the reaction CH2N* → CH2* + N* on Si-terminated HfSi(210) (axes b < c < a); RPBE//rev-vdW-DF2; activation barrier from the adsorbed reactant 1.66 eV
low-density amorphous structure of InGaZnO4 at 5.24 grams per cubic centimetre, O atom (bonded to 2 In and 1 Ga at 1.85 to 2.14 Å), quenched, defect-free, sample ID 4; HSE06 on r²SCAN geometries (remark: such values missed their lab check; a learned potential made the glass; the sign means little, as η is near 1); quadrupole coupling C_Q of ¹⁷O -3.50 MHz
gas-phase dissociation 4-MeOC6H4NH2⁻ (in loosely held pieces) → C7H8NO (SMILES COc1ccc([NH])cc1) + H⁻, parent molecule: 4-methoxyaniline; ωB97M-V//ωB97X-D3(BJ) (remark: not checked against measurements; the ion is at best metastable); dissociation energy at 0 K 2.37 eV
interstitial oxygen in amorphous gallium zinc oxide (Ga:Zn = 2:1), peroxide dumbbell when relaxed at charge 0, O–Ga 1.94/1.96 Å at one end, O–Ga 1.89 Å and O–Zn 2.33 Å at the other; r2SCAN meta-GGA (remark: a learned potential made the glass; not checked against measurements, and a related check on crystals missed; a single hole may be bound too weakly; one site in one model; the holes would rather be in the valence band); transition level below conduction band (0/-1) 1.77 eV; transition level above valence band (0/-1) -0.12 eV
Al_i in amorphous Si4O5N2, q = +1 e, averaged over the simulation cells; HSE06 on r²SCAN geometries (remark: not checked against measurements; a learned potential made the glass; a lower path may be missing); barrier to migrate 10 Å from its lowest site 3.48 eV
hexagonal ruthenium metal [P6_3/mmc], (20-21)-oriented surface, vicinal, unreconstructed, terrace plane: (10-11), terrace termination: short d12, edge termination: lowest PBEsol energy, min. CN: 8 (Ru); LDA on rescaled PBEsol geometries (remark: not checked against measurements); surface energy 3.64 J/m2
monoclinic HfO2 [P21/c], In on Hf's site next to S on O's site, charge +3, at a 4-fold site of O, C1 symmetry, local vibrational mode: the highest of 2, mainly a stretch of O-S; PBEsol at r²SCAN's lattice (remark: its lab check passed, but had no case like this; may lie within the host's longitudinal optical band); harmonic wavenumber 841 cm-1
lone copper atom on a free-standing one-layer 1H-MoTe2 membrane with one missing Te atom in the top face; HSE06+rVV10 on r²SCAN+rVV10 geometries (remark: not checked against measurements; the highest hop lies on one face, not in the crossing); barrier to pass through the sheet from where it lands (from above) 1.87 eV; barrier to pass through the sheet from where it lands (from below) 0.41 eV
monoclinic zirconium oxide, Zr-site La, defect charge +2, electron spin 3/2, point symmetry ~C1; r²SCAN on HSE06 geometries (remark: a lower, rearranged state exists); net spin on all the La atoms 0.04 electrons; net spin on all the O atoms 3.08 electrons; net spin on all the Zr atoms -0.12 electrons
Rh adatom on freestanding h-BN monolayer with a B vacancy, biaxially stretched by 2%, at its final position after adsorption; r²SCAN+rVV10; Bader charge of Rh 0.89 e; Hirshfeld moment of Rh 0.00 μB; net spin moment 0 μB; shortest Rh-N distance 1.90 Å
SiH on CoSi2(110) with mixed Co/Si termination, periodic surface cell of 1.21 square nanometres; r²SCAN+rVV10//rev-vdW-DF2 (remark: not checked against measurements); mean formation energy per adsorbate (0.8 per nm², against SiH4(g) and H2(g)) -1.08 eV; mean formation energy per adsorbate (2.5 per nm², against SiH4(g) and H2(g)) -0.92 eV; mean formation energy per adsorbate (4.9 per nm², against SiH4(g) and H2(g)) -0.92 eV; mean formation energy per adsorbate (7.4 per nm², against SiH4(g) and H2(g)) -0.93 eV; mean formation energy per adsorbate (9.9 per nm², against SiH4(g) and H2(g)) -0.91 eV; mean formation energy per adsorbate (10.7 per nm², against SiH4(g) and H2(g)) -0.82 eV
polar orthorhombic (Pca21) ZrO2 with Ge on 6.25% of the cation sites, (111) film at +1% biaxial strain, one quasi-random Zr30Ge2O64 cell; r2SCAN meta-GGA (remark: not checked against measurements); mean static permittivity (at fixed strain) 29.3; static permittivity normal to the film (at fixed strain) 30.1; mean optical permittivity 4.96; static permittivity along the long axis a (at fixed strain) 21.0; static permittivity along b (at fixed strain) 33.0; static permittivity along the polar axis c (at fixed strain) 34.0
electron-impact ion-pair formation from gas-phase GaH(OH) giving Ga(OH)⁺ and H⁻; PBE0-D3(BJ)//ωB97X-D3(BJ) (remark: not checked against measurements); thermochemical threshold energy at 0 K 9.97 eV
IrCp(CO)2 adsorbed on Ir(111); detailed balance with unit sticking on RPBE//rev-vdW-DF2 (remark: the same calculation in rev-vdW-DF2 missed its lab check on binding energies); log10 of the desorption rate constant in s⁻¹ (200 °C) 4.8; log10 of the desorption rate constant in s⁻¹ (300 °C) 7.3; log10 of the desorption rate constant in s⁻¹ (400 °C) 9.1
C11b-phase WSi2 bicrystal boundary of symmetric tilt type, with grain boundary plane (305) and rotation axis [010]; r2SCAN meta-GGA (remark: a lower structure may exist); radius of the largest interstitial hole, to the nearest nucleus 2.14 Å
isolated neutral N–Pt atom pair, lowest electronic state found, relative to the separated-atom limit; scalar-relativistic ωB97M-V (remark: not checked against measurements; lacks spin-orbit coupling, which matters here); interaction energy (1.4 Å apart) -0.297 eV; interaction energy (1.5 Å apart) -2.346 eV
bond scission of adsorbed SiH2OH that gives SiHOH* and H* on molybdenum (110); harmonic transition-state theory on optB88-vdW//rev-vdW-DF2 (remark: the same calculation in rev-vdW-DF2 missed its lab check on barriers); log10 of the forward rate constant in s⁻¹ (200 °C) 12.7; log10 of the forward rate constant in s⁻¹ (300 °C) 12.9; log10 of the forward rate constant in s⁻¹ (400 °C) 13.0; log10 of the backward rate constant in s⁻¹ (300 °C, per site at unit coverages) 8.7
cubic zirconium mononitride [Fm-3m], Zr-site Ta; RPBE on r²SCAN geometries (remark: not checked against measurements); solution energy (against bulk Ta and bulk Zr) 1.74 eV
rutile germanium oxide [P4_2/mnm], Ge-site Cu, charge -1, spin 1, about D2h symmetry, nucleus: O with 3 Ge at 1.89 Å, 4.35 Å from the atom with the most spin, mean of 2 alike; r²SCAN on HSE06 geometries; quadrupole coupling eQVzz/h of ¹⁷O 7.88 MHz; net spin on the atom (in its Voronoi cell) 0.016 electrons
cyclo[C(CH2CH3)(SiCl3)CHCHCHCH] adsorbed on Ru/Si-terminated CsCl-type RuSi(110); optB88-vdW//rev-vdW-DF2 (remark: the same calculation in rev-vdW-DF2 missed its lab check on binding energies); harmonic free energy of adsorption at 10 Pa (200 °C) 0.59 eV; harmonic free energy of adsorption at 10 Pa (300 °C) 0.90 eV; harmonic free energy of adsorption at 10 Pa (400 °C) 1.21 eV
reaction Mo((CH3)3CN)2(N(CH3)2)2(NH)* → Mo((CH3)3CN)2(N(CH3)2)2* + NH* on Mo/N-terminated β-Mo2N(001); optB88-vdW//rev-vdW-DF2 (remark: the same calculation in rev-vdW-DF2 missed its lab check); activation barrier from the adsorbed reactant 0.55 eV
a-Al2O3 with an OH site density of 7.2 sites/nm², reaction O-H* + Mo(PhEt)2 → O-Mo(PhEt)(PhEt·H)* (Mo(PhEt)2 = bis(ethylbenzene)molybdenum) at a full inhibitor layer of aniline (bound by aniline + OH* → C6H6N* + H2O; 4.5 per nm²), 1.11 nm² surface unit cell, gas-phase pressure of 10 Pa; transition-state theory on HSE06-D3(BJ)//r²SCAN+rVV10 (remark: not checked against measurements; a structure isn't fully relaxed; a surface atom is drawn up, over an unknown barrier; crowded by its periodic images; from a constrained structure, not a true saddle; one patch of a glass that a learned potential made; the slab has a lower form; with estimated vibrations); log10 of the rate constant of the reaction from the adsorbed state in s⁻¹ (250 °C) -81.7
amorphous In-Ga-Zn oxide (In:Ga:Zn = 2:1:1), Ga atom (bonded to 4 O; 2.70 Å from the defect) at an O vacancy (charge +2; the missing O was bonded to 1 In and 2 Ga; nearest metals In at 2.0 Å, Ga at 2.6 Å, Ga at 2.7 Å, Zn at 3.1 Å and Zn at 3.3 Å); r2SCAN meta-GGA (remark: not checked against measurements; a learned potential made the glass; without the cell's charged background, about 0.2 eV higher per unit of positive charge; with the core hole its sign may differ); initial-state Ga 1s binding-energy shift (relative to its element's mean in the defect-free film) 0.07 eV; initial-state Ga 1s binding-energy shift (relative to the same atom without the defect) 0.22 eV
T1-pentamolybdenum trisilicide; r2SCAN meta-GGA; lattice constant a 9.641 Å; lattice constant c 4.894 Å; vs observed: a = 9.648, c = 4.908 Å (powder XRD)
wurtzite-phase ZnO with an uncompensated oxygen vacancy concentration of 4.17% of O sites, Zn48O46 supercell, cell relaxed to zero stress, no domain walls; HSE06 hybrid DFT (remark: not checked against measurements; may be wrong, to judge by measurements); piezoelectric constant d33 9.1 pm/V; piezoelectric constant d31 -4.2 pm/V; piezoelectric constant d15 -8.3 pm/V; piezoelectric constant d33,f of a clamped film (along c) 5.26 pm/V
hydrogen-covered germanium (110) surface, neutral Si atom on Ge's site, 1.36 nm² simulation cell; r²SCAN+rVV10 (remark: this method missed its lab check); segregation energy from the sixth atomic layer to the top atomic layer (negative if favourable) -0.16 eV; segregation energy from the sixth atomic layer to the second atomic layer (negative if favourable) -0.01 eV; segregation energy from the sixth atomic layer to the third atomic layer (negative if favourable) 0.00 eV; segregation energy from the sixth atomic layer to the fourth atomic layer (negative if favourable) 0.00 eV
Si-O hydrolysis step in acidic wet etching of SiO2 (modeled by the Si(OSiH3)2(OH)-OSiH3 cluster) with aqueous H3O⁺, 3 added explicit waters, c(etchant) = 1 mol/L, along the associative path; LC-ωPBE-D3(BJ)/SMD//B3LYP-D4 (remark: this method missed its lab check; probably too high, as the hydronium must stay beside the bond); Gibbs energy barrier at 25 °C (largest rise from the reactants or any minimum reached first) 90.6 kJ/mol; log10 of the Eyring rate per bond in s⁻¹ (25 °C, 1 mol/L of etchant) -3.1
orthorhombic AlHf [Cmcm], V_HfV_Al; r²SCAN + transition-state theory with r²SCAN vibrations (remark: this method missed its lab check on diffusion in compounds; a lower path may exist); log10 of the defect's own diffusion coefficient in cm²/s at 300 °C (along b) -22.2
a-Si3N4 with 4.3 F/nm² and 4.3 NH/nm², reaction Hf(NMe2)4 → Hf(NMe2)3* + NMe2* (opening one of the surface's Si-N bonds; Hf(NMe2)4 = tetrakis(dimethylamido)hafnium), 1.16 nm² periodic slab model; HSE06-D3(BJ)//r²SCAN+rVV10 (remark: r2SCAN+rVV10 missed its lab check on barriers; crowded by its periodic images; its edge-sharing tetrahedra may be unusually reactive; one patch of a glass that a learned potential made; the saddle may be that of another motion; the slab has a lower form); activation barrier (from the adsorbed state) 0.38 eV; transition-state energy (relative to the separated reactants) -1.12 eV
germanium dangling bond with three silicon neighbors near the interface between SiO2 and relaxed Si0.75Ge0.25(001), 0.6 Å into the Si0.75Ge0.25 from interface 2, Fermi level at the VBM of Si0.75Ge0.25, against H2 molecules; HSE06 hybrid DFT (remark: one site in one model; not checked against measurements); formation energy from the H-passivated site (charge +1) 1.11 eV; formation energy from the H-passivated site (charge 0) 0.88 eV; formation energy from the H-passivated site (charge -1) 1.58 eV
aqueous conversion of [Ni(C5H7O2)(OH)(H2O)3] (octahedral, triplet, ligand bound by 2 carbonyl O) to [Ni(C5H7O2)(OH)(H2O)2] (square pyramidal, triplet, ligand bound by 2 carbonyl O), balanced by liquid water; ligand, in any protonation state: acetylacetonate; LC-ωPBE-D3(BJ)/SMD//B3LYP-D4 with no outer waters (remark: not checked against measurements); standard Gibbs energy change at 25 °C -1.0 kJ/mol
cubic germanium [Fd-3m], shear plane (111), shear direction [11-2], remaining stresses zero; DFT (PBEsol) (remark: not checked against measurements); engineering shear strain at the peak stress 24.5 %